Task: estimate the LDA result for hexagonal germanium telluride [No. 186].
Answer: heat of formation 0.11 eV atom⁻¹
Measurements on GeTe (R3m) find a formation enthalpy of -7.8 kcal/mol (298 K).

Q: What does PBE give for Si2GeSn [P3m1]?
A: The average volume per atom is 24.9 Å³/atom.

Task: estimate the CHGNet 0.3.0 (machine-learned potential) result for wurtzite InAs [P63mc].
Answer: average volume per atom 29.7 Å³/atom
In experiments on InAs (F-43m), the volume is 27.79 Å³/atom (diffraction).

Task: estimate the PBE result for orthorhombic Al$_{4}$AuLi [No. 66].
Answer: computed E$_{gap}$ 0.00 eV

Q: What does PBEsol give for hexagonal chromium phosphide [No. 194] (NiAs-type starting geometry)?
A: The density of electronic states g(E) within roughly 0.2 eV on either side of the Fermi level is 0.604 states/eV per atom, the Fermi-surface average of v$_{F}$ is 3.542 10⁵ m/s, the isotropic shear modulus μ (Hill approximation) is 147.3 GPa, the Hill Young's modulus E$_{H}$ is 360.1 GPa and the total-energy difference E − E_Pnma is 49.00 meV per atom.

Q: What does r²SCAN give for a two-dimensional (2D) nanosheet of copper monotelluride (in-plane ε$_{xx}$ = ε$_{yy}$ = +1.5%)?
A: The density of electronic states g(E) within roughly 0.2 eV on either side of the Fermi level is 0.325 states/eV per atom.

Task: estimate the vdW-DF-cx result for monoclinic BiGa$_{2}$SbTe$_{6}$ [No. 6] (-1.5% uniaxial strain parallel to [010]).
Answer: computed E$_{gap}$ 0.00 eV

Q: What does PBE give for TiMoN [I41md] (-1.6% biaxial strain in the (001) plane)?
A: The lattice parameter a is 4.162 Å, the length of lattice vector c is 8.414 Å, the D$_{calc}$ is 7.192 g/cm^3, the nearest-neighbor distance averaged over all atoms is 2.053 Å, the shortest bond length from Ti to its first coordination sphere is 2.043 Å and the largest Ti–ligand distance in the first coordination shell is 2.082 Å.

Task: estimate the r²SCAN result for monoclinic AlGaInP$_{3}$ [No. 8].
Answer: average volume per atom 22.1 Å³/atom

Q: What does SevenNet-0 (machine-learned potential) give for rhombohedral CdGeMgO$_{6}$Zr [No. 146]?
A: The elastic tensor component C$_{44}$ is 75.08 GPa, the Voigt-Reuss-Hill Poisson ratio ν$_{VRH}$ is 0.302, the polycrystalline P-wave velocity is 6.824 km/s, the polycrystalline transverse sound velocity is 3.631 km/s and the Debye temperature from elastic constants is 533.7 K.

Task: estimate the PBE result for orthorhombic BaO$_{6}$PbTi$_{2}$ [No. 38].
Answer: heat of formation -2.67 eV atom⁻¹

Q: What does rigid-ion Morse (force field) give for orthorhombic Ge$_{3}$O$_{8}$Zr [No. 21] (biaxially strained by +1% in the (001) plane)?
A: The strain-induced change in total energy is 2.203 meV per atom and the average in-plane stress (tensile positive) is 3.119 GPa.

Q: What does PBEsol give for MnInO3 [R3] (at 4 GPa)?
A: The average volume per atom is 10.9 Å³/atom.

Task: estimate the PBEsol result for orthorhombic Ni$_{3}$Ta [No. 59] (uniaxially strained by +1.5% along [001], zero transverse strain).
Answer: computed E$_{gap}$ 0.00 eV

Task: estimate the PBE result for monoclinic GePb$_{5}$S$_{4}$Se$_{2}$ [No. 12].
Answer: heat of formation -0.47 eV atom⁻¹

Task: estimate the revTPSS result for NaLaZr2O6 [Imm2] (remark: doubtful: it includes the strain energy of another functional's geometry).
Answer: total-energy difference E − E_P4/mmm -21.24 meV per atom